Computed values

We ran LDA+U on sodium ferrite (space group C2/m, no. 12) ((100) plane strained biaxially by +0.5%) and found that its magnetic moment is 0.0 μB per atom. When unstrained NaFeO2 (R-3m) is measured, the saturation moment per atom is 1.25 μB (in a saturating field, pulsed-field magnetization to 25 T).
We ran WC on Pb2FeNbO6 (space group P4/mmm, no. 123) and found that its magnetic moment is 0.4 μB per atom.
We ran DFT (PBE) on V6Co16Ge7 (space group Fm-3m, no. 225) and found that its magnetic moment is 0.0 μB per atom.
When ScMnSi (space group P-62m, no. 189) (AFM stacking of FM (0001) layers) is calculated with DFT (PBE), the magnetic moment is 0.0 μB per atom.
When WNb2VO8 (space group Pm, no. 6) (+3% axial strain along [100] at fixed cross-section) is calculated with DFT (PBEsol) (remark: doubtful), the magnetic moment is 0.2 μB per atom.
When NiPtF6 (space group R-3, no. 148) ((0001) plane strained biaxially by -0.75%) is calculated with LDA+U, the magnetic moment is 0.2 μB per atom. In experiments on unstrained NiPtF6 (LiSbF6 type, R-3), the saturation moment per atom is 0.136 μB (4.2 K, magnetization vs 1/H).
When YTiAl2O6 (space group I-42m, no. 121) is calculated with DFT (PBE), the magnetic moment is 0.1 μB per atom.
We ran revTPSS on CoPd (space group R-3m, no. 166) (uniaxially strained by +2.25% along [0001]) and found that its magnetic moment is 1.1 μB per atom. Measurements on unstrained CoPd (alloy, Fm-3m) find a saturation moment per atom of 1.165 μB (magnetic induction).
We ran PBE+U on ordered Sr0.5Ca0.5Mn2O4 (space group Immm, no. 71) and found that its magnetic moment is 0.0 μB per atom.
When Cr4AlS8 (space group F-43m) (on the lattice of Mo4AlS8) is calculated with DFT (PBEsol), the magnetic moment is 0.6 μB per atom.
When Mn2P (space group P-62m) is calculated with RPBE, the magnetic moment is 1.3 μB per atom.
We ran DFT (PBE) on Cu2FeSnS4 (space group Fmm2) and found that its magnetic moment is 0.0 μB per atom.
We ran DFT (PBEsol) on MnMo3P4 (space group P-6m2) (at 7.5 GPa) and found that its magnetic moment is 0.0 μB per atom.
When alpha-MoCl3 (space group C2/m) (-3.6% biaxial strain in the (001) plane) is calculated with DFT (LDA), the magnetic moment is 0.0 μB per atom.
When Sc2MoN2O2 (space group P-6m2, no. 187) (at 2.5 GPa) is calculated with DFT (r2SCAN), the magnetic moment is 0.1 μB per atom.
When Pb2CuTeO6 (space group I4/m, no. 87) ((001) plane strained biaxially by -1%) is calculated with hybrid DFT (HSE06), the magnetic moment is 0.1 μB per atom.
When L12 PtNi3 (at 8 GPa) is calculated with DFT (PBE), the magnetic moment is 0.6 μB per atom. Measurements on PtNi3 (Cu3Au type (L1_2), ordered, Pm-3m) at ambient pressure find a saturation moment per atom of 0.38 μB (annealed, ordered; extrapolated to 0 K).
We ran DFT (PBE) on NaLaVO4 (space group I4mm, no. 107) (shear strain of +1.8% between the [001] and [100] directions) and found that its magnetic moment is 0.1 μB per atom.
When LuVAg (space group Fmm2, no. 42) is calculated with DFT (PBE), the magnetic moment is 0.0 μB per atom.
We ran DFT (PBE) on Mn2NiAu (space group P4/mmm) and found that its magnetic moment is 2.1 μB per atom.
When La2TiFeO6 (space group R-3, no. 148) (+2% biaxial strain parallel to (0001), zero out-of-plane strain) is calculated with DFT (PBE), the magnetic moment is 0.4 μB per atom.
We ran DFT (LDA) on O3-type sodium chromite (lattice fixed to that of NaGaO2) and found that its magnetic moment is 0.8 μB per atom.
We ran DFT (PBEsol) on MnFePd3Ni3 (space group P-4m2, no. 115) ((001) plane strained biaxially by +0.5%) and found that its magnetic moment is 1.2 μB per atom.
We ran DFT (PBE) on CsTiF3 (space group Pm-3m, no. 221) and found that its magnetic moment is 0.4 μB per atom.